Calculated properties

formula & symmetry & theory & result & observed \\
\hline
orthorhombic CaAgPO4 & Cmcm, #63 & r2SCAN meta-GGA & volume per atom 12.8 A^3/atom & - \\
tetragonal CeMn2Si2 & I4/mmm, #139 & r2SCAN meta-GGA & exothermicity of the N2 uptake reaction 4.07 eV per molecule; first-step N2 uptake by mass 9.5 % & - \\
monoclinic Ag2CdSiTeS3 & Cm, #8 & HSE06 hybrid DFT & calculated energy gap 1.54 eV & - \\
orthorhombic Co2MnSi & Imm2, #44 & r2SCAN meta-GGA & maximum local magnetic moment 3.17 μ_B; saturation magnetic polarisation Js 1.56 T; absolute DOS spin polarization at EF 30 %; energetic preference for ferromagnetism over the lowest-lying alternative ordering 32 meV per magnetic atom & Co2MnSi (Heusler, Fm-3m): ordered moment 3.57 μB (for Mn); Co2MnSi (L21, Fm-3m): saturation magnetisation 1.256 T \\
orthorhombic LiAg3O2 & Ibam, #72 & the RPA on the volume (on r2SCAN's orbitals) & V0 (RPA) 14.05 A^3/atom & volume 14.10 Å³/atom (diffraction) \\
ZrFe4Al8 & I4/mmm & r2SCAN meta-GGA & E_f -0.38 eV atom⁻¹ & - \\
trigonal ThTi2O6 & P-31m, #162 & the RPA on the bulk modulus (on r2SCAN's orbitals) & B0 (RPA) 186 GPa & - \\
tetragonal Mg3Ni & P4_2/mnm, #136 & r2SCAN meta-GGA & bulk modulus B0 55 GPa & - \\